PBEsol predicts that MgZnO2 in P4/mmm (-1.5% uniaxial strain along [110]) (remark: without LO-TO splitting) has a highest-frequency Γ mode without LO–TO splitting of 491 cm^-1.

MACE-MPA-0 (machine-learned potential) gives Ti2NbRu3 in P4/mmm (remark: without LO-TO splitting) a highest-frequency Γ mode without LO–TO splitting of 300 cm^-1.

PET-MAD-S 1.6 (machine-learned potential) predicts that TiWAl6 in P4/mmm (remark: without LO-TO splitting) has a highest-frequency Γ mode without LO–TO splitting of 382 cm^-1.

MACE-MPA-0 (machine-learned potential) gives TlCuC$_2$O$_6$ in R$\bar{3}$ (remark: without LO-TO splitting) a highest-frequency Γ mode without LO–TO splitting of 1296 cm^-1.

GFN1-xTB (tight binding) gives Al$_3$GaIn$_2$P$_6$ in Cm (remark: without LO-TO splitting) a highest-frequency Γ mode without LO–TO splitting of 400 cm^-1.

PBE predicts that TiSiC$_2$ in P3m1 (under biaxial strain of +3.6% in the (0001) plane, other dimensions fixed) (remark: without LO-TO splitting) has a highest-frequency Γ mode without LO–TO splitting of 769 cm^-1.

PET-OMat-S (machine-learned potential) gives NbLi$_3$S$_4$ in P$\bar{4}$3m ((001) in-plane biaxial strain of +1.5%) (remark: without LO-TO splitting) a highest-frequency Γ mode without LO–TO splitting of 467 cm^-1.

PBE predicts that Ge$_2$C in P$\bar{3}$m1 (remark: without LO-TO splitting) has a highest-frequency Γ mode without LO–TO splitting of 620 cm^-1.

PBE+rVV10L predicts that CuAu-ordered GaP$_{0.5}$As$_{0.5}$ (remark: without LO-TO splitting) has a highest-frequency Γ mode without LO–TO splitting of 336 cm^-1.

r2SCAN gives beta-Si3N4 in P63/m (-2.4% biaxial strain in the (0001) plane, other dimensions held) (remark: without LO-TO splitting) a highest-frequency Γ mode without LO–TO splitting of 1124 cm^-1. Experiment gives unstrained Si3N4 (beta, P63/m) a highest zone-centre phonon of 1045 cm⁻¹ (ceramic, 300 K, micro-Raman).

EAM (force field) predicts that Fe2PtNi in Pmmm (remark: without LO-TO splitting) has a highest-frequency Γ mode without LO–TO splitting of 280 cm^-1.

PBE+D3(BJ) predicts that half-Heusler LiInSn in F-43m (remark: without LO-TO splitting) has a highest-frequency Γ mode without LO–TO splitting of 223 cm^-1.